First-principles data

Compound	Space group	Case	Functional	Volume [Å^3/atom]	experimental value
rock salt AlAs	Fm-3m, no. 225	-3% biaxial strain parallel to (001)	PET-OMAD-S (machine-learned potential)	17.2	unstrained AlAs (F-43m): volume = 22.67 Å³/atom (diffraction)
hexagonal Si1 Sn1	P6_3mc, no. 186	-	SevenNet-l3i5 (machine-learned potential)	28.2	-
orthorhombic In1 N5 Sc3 Y1	Cmmm, no. 65	-	PET-OMat-S (machine-learned potential)	12.6	-
trigonal Cr1 N4 Nb1 W2	P3m1, no. 156	+2% biaxial strain parallel to (0001)	r2SCAN	10.1	-
monoclinic Al4 Mg3 N8 Zn3	C2, no. 5	+1.5% strain applied along the [010] axis	PBEsol	11.2	-
rutile (TiO2)	-	-	LDA	10.1	volume = 10.41 Å³/atom (diffraction)
rhombohedral Al1 Ti1	R-3m, no. 166	-	PET-MAD-S 1.6 (machine-learned potential)	16.4	-
InGa3As4	P3m1	-	MACE-MPA-0 (machine-learned potential)	25.3	-
trigonal Mo4 N6 W1 Zr1	P3m1, no. 156	-2.4% strain applied along the [1-100] axis	PBEsol	10.0	-
trigonal Hg2 S2 Se1 Zn1	P3m1, no. 156	-3% strain applied along the [1-100] axis	PBE	25.5	-
zabuyelite (Li2CO3)	C2/c	-2.25% biaxial strain in the (100) plane	PET-OMat-S (machine-learned potential)	9.8	unstrained Li2CO3 (C2/c): volume = 9.74 Å³/atom (diffraction)
ThCr2Si2-type BaNi2As2	-	under 8 GPa pressure	MACE-MPA-0 (machine-learned potential)	18.1	-